Calculated properties

tetragonal Be1 O1 in P42/mnm, no. 136, -2% strain applied along the [110] axis
functional: LDA
volume per atom: 7 Å3/atom
observed: unstrained Be1 O1 (P42/mnm): volume = 6.97 Å³/atom (diffraction)

tetragonal Ag1 Au2 In1 in P4/mmm, no. 123
functional: PET-OMAD-S (machine-learned potential)
remark: doubtful: it relaxed to a cell whose proportions differ from the given one's by over 8%
volume per atom: 18 Å3/atom

WSe4 in P4/mcc
functional: MACE-MPA-0 (machine-learned potential)
volume per atom: 23 Å3/atom

tetragonal Au1 Ga1 Se2 in P42/m, no. 84
functional: HSE06
volume per atom: 34 Å3/atom

tetragonal Ag2 O5 Sc2 Se2 Sr3 in I4/mmm, no. 139
functional: MACE-MPA-0 (machine-learned potential)
volume per atom: 17 Å3/atom

tetragonal Ag6 Al1 Mg1 in P4/mmm, no. 123
functional: r²SCAN
volume per atom: 17 Å3/atom

orthorhombic Cd3 Se1 Te2 in Pmm2, no. 25
functional: rev-vdW-DF2
volume per atom: 34 Å3/atom

trigonal Bi1 Cl1 S1 in P3m1, no. 156
functional: LDA
volume per atom: 26 Å3/atom
observed: Bi1 Cl1 S1 (Pnma): volume = 25.79 Å³/atom (diffraction)